Computed values

According to BLYP, A15 triniobium germanide has a magnetic moment of 0.00 μ_B/atom.
At the r2SCAN+rVV10 level, cubic ytterbium(II) telluride (YbTe) (Fm3̄m, no. 225) shows an incompressibility of 45 GPa. As measured, YbTe (Fm-3m) has a bulk modulus of 46 GPa (298 K).
At the DFT-PBEsol level, delafossite copper aluminum dioxide (R3̄m, no. 166) shows a unit-cell edge length a of 2.850 Å and a c-axis lattice parameter of 16.903 Å. As measured, it has a = 2.86 Å (delafossite).
At the RPBE level, tetragonal Tl₄CdI₆ (P4/mnc, no. 128) (remark: it relaxed far from the starting structure) shows a formation enthalpy of -0.69 eV atom⁻¹.
According to LAK, rock-salt sodium fluoride (Fm3̄m, no. 225) has a unit-cell edge length a of 4.538 Å. Measurements on it find a = 4.634 Å (powder, X-ray diffraction).
According to r2SCAN+D4, cubic Ru₃Sn₇ (Im3̄m, no. 229) has a unit-cell edge length a of 9.368 Å. In experiments on it, a = 9.353 Å (293 K, diffraction).
At the rev-vdW-DF2 level, hexagonal holmium diboride (HoB₂) (P6/mmm, no. 191) shows a unit-cell edge length a of 3.270 Å and a c-axis lattice parameter of 3.820 Å. When it is measured, a = 3.281, c = 3.811 Å (hexagonal).
According to DFT-PBE, tetragonal manganese distannide (MnSn₂) (I4/mcm, no. 140) (remark: in its own antiferromagnetic order) has a magnetic moment of 0.00 μ_B/atom.
At the SCAN level, Ce3Ga3Ge2O10S3 (P-62c) shows a formation enthalpy of -2.32 eV atom⁻¹.
According to diffusion Monte Carlo, orthorhombic diantimony triselenide (r2SCAN+rVV10 optimized structure) has a cohesive energy of 2.83 eV atom⁻¹. In the lab, it shows a cohesive energy of 2.82 eV per atom (heats of formation).
According to B3LYP, tetragonal caesium superoxide has a calculated minimum vertical gap between the valence and conduction bands of 2.70 eV.
At the HSE06+D3 level, antifluorite dimagnesium germanide (Fm3̄m, no. 225) shows an average volume per atom of 20.5 Å³/atom.
At the DFT-HSE06 level, zircon-type lutetium vanadate (I4₁/amd, no. 141) shows a unit-cell edge length a of 7.035 Å and a c-axis lattice parameter of 6.210 Å. In the lab, LuVO4 (I41/amd) shows a = 7.024, c = 6.232 Å (zircon type).
According to HSEsol, carlinite (dithallium sulfide) has a unit-cell edge length a of 12.086 Å and a c-axis lattice parameter of 18.349 Å. Experiment gives it a = 12.2, c = 18.17 Å (distorted anti-CdI2 type, synthetic).
At the DFT-PBEsol level, CsCl-type LuPd (Pm-3m) shows a formation enthalpy of -0.90 eV atom⁻¹.
According to r2SCANh, orthorhombic CsGdHgSe₃ (Cmcm, no. 63) (r2SCAN+rVV10 optimized structure) has a calculated energy gap of 2.41 eV. When CsGdHgSe3 (Cmcm) is measured, the band gap is 2.53 eV (orthorhombic, single crystal, (001) face).
According to vdW-DF3-opt2, rhombohedral LuCo₃ (R3̄m, no. 166) has a magnetic moment of 0.89 μ_B/atom.
According to PBE0, orthorhombic thallium tetrathiophosphate (Tl₃PS₄) (Pnma, no. 62) (r2SCAN+rVV10 optimized structure) has a calculated energy gap of 3.29 eV. In the lab, it shows a band gap of 2.0 eV (from S K emission and absorption edges, error 0.2 eV, X-ray emission and absorption).
According to vdW-DF-cx, rhombohedral RbTi₂(PO₄)₃ (R3̄c, no. 167) has a calculated minimum vertical gap between the valence and conduction bands of 2.86 eV.
At the DFT-r2SCAN level, Li3BO3 (P21/c) shows a high-frequency dielectric constant ε_∞ of 2.54.
According to vdW-DF-cx, AuBe5-type ZrNi₅ (F4̄3m, no. 216) has a longitudinal acoustic velocity (v_L) of 6.15 km s⁻¹, a transverse sound velocity v_t of 3.30 km s⁻¹ and a Debye temperature of 477 K. In experiments on it, the Debye temperature is 485 K (AuBe5 type).
At the optB88-vdW level, ferruccite (sodium borofluoride) (Cmcm, no. 63) shows an average volume per atom of 11.8 Å³/atom. Measurements on it find a volume of 12.11 Å³/atom (diffraction).
According to DFT-PBEsol, rhombohedral tetracesium lead hexabromide has a maximum phonon frequency at Γ with the non-analytical term correction of 128 1/cm.
According to rev-vdW-DF2, tetragonal CsAuCl3 perovskite (I4/mmm) has a calculated energy gap of 0.50 eV.
According to vdW-DF3-opt2, rock-salt chromium(III) nitride (remark: without LO-TO splitting) has an ω_max(Γ) of 547 1/cm. Experimentally, CrN (Fm-3m) has a highest zone-centre phonon of 403 cm⁻¹ (film, 300 K, far-infrared ellipsometry).
According to PBE0, 2H-SnS2 (P-3m1) (remark: the highest of several in any direction) has a LO(Γ) frequency of 367 1/cm.
According to PBE+D3, rock-salt silver monobromide has an ε(0) of 13.0. In experiments on AgBr (Fm-3m), the static permittivity is 12.2 (293 K).
At the r2SCAN+D3 level, Rb3Sb2Br9 (P-3m1) shows a unit-cell edge length a of 7.766 Å and a c-axis lattice parameter of 9.624 Å. In experiments on Rb3Sb2Br9 (P-3m1), a = 7.939, c = 9.718 Å (diffraction).
According to G0W0 from r2SCAN, triclinic iron(II) pyroborate (Fe₂B₂O₅) (P1̄, no. 2) (after r2SCAN+U structural relaxation) has a calculated minimum vertical gap between the valence and conduction bands of 2.90 eV. Experimentally, it has a band gap of 3.6 eV (absorption edge from diffuse reflectance).
According to PBE0, orthorhombic molybdenum(III) bromide (MoBr₃) (Pmmn, no. 59) has a unit-cell edge length a of 6.261 Å, a cell length b of 12.833 Å and a c-axis lattice parameter of 7.459 Å. In experiments on it, a = 6.06, b = 11.423, c = 6.595 Å (diffraction, on the paper's own axes).
According to r2SCAN0, trigonal dilithium hexafluorozirconate (Li₂ZrF₆) (P3̄1m, no. 162) has a maximum phonon frequency at Γ with the non-analytical term correction of 650 1/cm.
At the BEEF-vdW level, RuO2 (P42/mnm) (remark: the same as without the splitting, since it is a metal in BEEF-vdW) shows a maximum phonon frequency at Γ with the non-analytical term correction of 660 1/cm.